Computed values

HfSnO4 [I4_1/a], P = 12 GPa | MS2 | V/N: 10.6 A^3/atom
tetragonal ZrO2, biaxially strained by +3% in the (001) plane | PET-MAD-S 1.6 (machine-learned potential) | V/N: 11.9 A^3/atom [expt.: unstrained ZrO2 (P42/nmc): volume = 11.13 Å³/atom (diffraction)]
In3Au5Se4 [C2/m] | MACE-MPA-0 (machine-learned potential) | V/N: 27.9 A^3/atom
ordered GaSe0.5S0.5 [P6_3mc], ε_[1-100] = -2%, uniaxial | PBE+D3(BJ) | V/N: 22.7 A^3/atom
Heusler Ni2MnSn [Fm-3m] | DFT (PBEsol) | V/N: 13.2 A^3/atom [expt.: volume = 13.91 Å³/atom (diffraction)]
B2 AgI | GFN1-xTB (tight binding) | V/N: 27.0 A^3/atom [expt.: AgI (P6mm): volume = 34.45 Å³/atom (diffraction)]
PtPdIr2Si4 [Pm] | DFT (PBE) | V/N: 14.9 A^3/atom
ordered In0.5Ga0.5Sb0.75P0.25 [R3m] | PET-OMat-S (machine-learned potential) | V/N: 31.0 A^3/atom
Ru2IrNi [P2/m] | DFT-LDA | V/N: 12.7 A^3/atom
LaGeSi [I-4m2] | DFT (PBE) | V/N: 23.1 A^3/atom
ordered AuIn1.25Ga0.75 [P-43m] | DFT (PBEsol) | V/N: 21.8 A^3/atom
Li3SbS4 [I-43m] | MACE-MPA-0 (machine-learned potential) | V/N: 19.8 A^3/atom
CaCdPb [P-62m] | MACE-MPA-0 (machine-learned potential) | V/N: 28.3 A^3/atom
ordered Ge0.5625Si0.4375 [Pm] | GFN1-xTB (tight binding) | V/N: 23.2 A^3/atom
AgNO3 [R-3c] | DFT (PBEsol) | V/N: 12.8 A^3/atom [expt.: AgNO3 (Pbca): volume = 12.97 Å³/atom (diffraction)]
ordered WS1.25Se0.75 [Cm] | PBE+D3(BJ) | V/N: 18.3 A^3/atom
ordered WS0.5Se0.5Te [P3m1], biaxially strained by -1.5% in the (0001) plane | DFT-LDA | V/N: 20.5 A^3/atom
Co3NiSi8 [I4/mmm], +1.5% biaxial strain in the (001) plane | GFN1-xTB (tight binding) | V/N: 14.0 A^3/atom
SiSe2 [Ibam], +0.75% biaxial strain in the (100) plane | DFT-LDA | V/N: 26.6 A^3/atom [expt.: unstrained SiSe2 (Ibam): volume = 28.25 Å³/atom (diffraction)]
ordered AlAs0.75Sb0.25 [R3m], P = 4 GPa | GFN1-xTB (tight binding) | V/N: 21.4 A^3/atom
Ti2Nb3CrN6 [P3m1], -2% uniaxial strain along [11-20] | DFT (PBEsol) | V/N: 9.7 A^3/atom
NiAl2O4 spinel, ε_[110] = -0.75%, uniaxial | rigid-ion Morse (force field) | V/N: 9.3 A^3/atom
Sb [Pm-3m], at 1.5 GPa | r2SCAN+rVV10 | V/N: 28.4 A^3/atom [expt.: Sb (Pm-3m) at ambient pressure: volume = 31.55 Å³/atom (diffraction)]
Os2P3C [Pmn21], at 8 GPa | PET-MAD-S 1.6 (machine-learned potential) | V/N: 13.6 A^3/atom
GeSi2 [P3m1] | Tersoff (force field) | V/N: 20.8 A^3/atom
ordered As2S1.5Se1.5 [Cm], biaxially strained by -2.25% in the (100) plane | PBE+D3(BJ) | V/N: 21.0 A^3/atom
TiTlAlAs2 [P-4m2] | PET-OMat-S (machine-learned potential) | V/N: 26.5 A^3/atom
ordered Mg0.5Zn0.5SiO3 [R3] | MACE-MPA-0 (machine-learned potential) | V/N: 9.2 A^3/atom
MnTe [P6_3/mmc] | CHGNet 0.3.0 (machine-learned potential) | V/N: 22.7 A^3/atom [expt.: MnTe (Fm-3m): volume = 26.73 Å³/atom (diffraction)]
MgSnAs2 [R3m] | SevenNet-0 (machine-learned potential) | V/N: 28.9 A^3/atom
HfZr2Ni3Al3 [Amm2], +3% biaxial strain in the (001) plane | MACE-MPA-0 (machine-learned potential) | V/N: 16.4 A^3/atom
ZrMoC2 [R-3m] | DFT (PBE) | V/N: 11.5 A^3/atom